First-principles data

Ge$_{4}$Si$_{3}$C (Cm, monoclinic), (001) biaxial strain, ε = -2.4% | r²SCAN | density of states within about 0.2 eV of the Fermi level 0.079 states/eV per atom | energy relative to the unstrained cell 13.63 meV/atom | mean in-plane stress, positive in tension -4.954 GPa
half-Heusler CuMgSb | PBEsol | density of states within about 0.2 eV of the Fermi level 0.144 states/eV per atom
CuW (P4/nmm, tetragonal) | PW91 | density of states within about 0.2 eV of the Fermi level 0.523 states/eV per atom | mean Fermi velocity 4.053 10⁵ m/s
AgLa (Pm$\bar{3}$m, cubic) | PBE | density of states within about 0.2 eV of the Fermi level 1.113 states/eV per atom | mean Fermi velocity 4.366 10⁵ m/s | shear modulus (Hill average) 13.80 GPa | Young's modulus (Hill average) 37.96 GPa | elastic constant C11 59.87 GPa | elastic constant C12 45.89 GPa [observed: C11 = 60.3 GPa (270 K, elastic constant measurement), C12 = 43.2 GPa (270 K, elastic constant measurement)]
Co$_{3}$ZrB$_{2}$ (P6/mmm, hexagonal), -1% axial strain in the [11$\bar{2}$0] direction | r²SCAN | density of states within about 0.2 eV of the Fermi level 0.477 states/eV per atom | energy relative to the unstrained cell 1.002 meV/atom | uniaxial stress, positive in tension -3.424 GPa
Y2Re4SnGeC2 (Amm2) | PBE | density of states within about 0.2 eV of the Fermi level 0.644 states/eV per atom
Pt (platinum) (Fm$\bar{3}$m, cubic) | r2SCAN+rVV10 | density of states within about 0.2 eV of the Fermi level 1.745 states/eV per atom | mean Fermi velocity 4.370 10⁵ m/s
MoW (Imma, orthorhombic) | r²SCAN | density of states within about 0.2 eV of the Fermi level 0.474 states/eV per atom
FeAs (F-43m) | AM05 | density of states within about 0.2 eV of the Fermi level 0.898 states/eV per atom | mean Fermi velocity 3.246 10⁵ m/s
α-titanium (P6$_{3}$/mmc, hexagonal) | PBE | density of states within about 0.2 eV of the Fermi level 1.091 states/eV per atom
TaNbMoP3 (P3m1), +2% biaxial strain in the (0001) plane, other dimensions held | PBEsol | density of states within about 0.2 eV of the Fermi level 0.385 states/eV per atom | energy relative to the unstrained cell 14.96 meV/atom | mean in-plane stress, positive in tension 7.905 GPa
Mo$_{5}$Nb$_{2}$Ti (Cm, monoclinic) | PBEsol | density of states within about 0.2 eV of the Fermi level 0.687 states/eV per atom